First-principles data

With r²SCAN, we obtain for Zn4TeO7 (F-43m) a mean electron mass of 0.17 electron masses. With r²SCAN, of the electrons alone, at long wavelengths, we obtain for ScSbO3 (Pnma, #62) a refractive index of 2.391 and a birefringence of 0.104. Calculations on Cs2BiCuBr6 (Cm) with r²SCAN yield a volume of 36 Å³ per atom. With r²SCAN, we obtain for LiSiC2 (P-3m1) (gap: HSE06, wavelength: 589, thickness: 500) a calculated Kane energy of the transition across the least direct gap of 5.43 eV. With r²SCAN+rVV10, we obtain for Rb2PtSb2 (Cmcm, #63) a density of 5.80 g/cm³, an energy above competing phases of -7 meV/atom and a cohesive energy of 3.23 eV/atom. Calculations on BaCuTeF (P4/nmm, #129) with r²SCAN yield a density of 6.27 g/cm³, an energy above competing phases of -10 meV/atom and a cohesive energy of 4.41 eV/atom. With r²SCAN, we obtain for ScTeCl (Cmcm, #63) a mean electron mass of 0.94 electron masses. Measurements on MoTe2 (P63/mmc) find a volume of 24.96 Å³/atom (diffraction). With rev-vdW-DF2, we obtain for 2H-MoTe2 (P63/mmc) a volume of 25 Å³ per atom.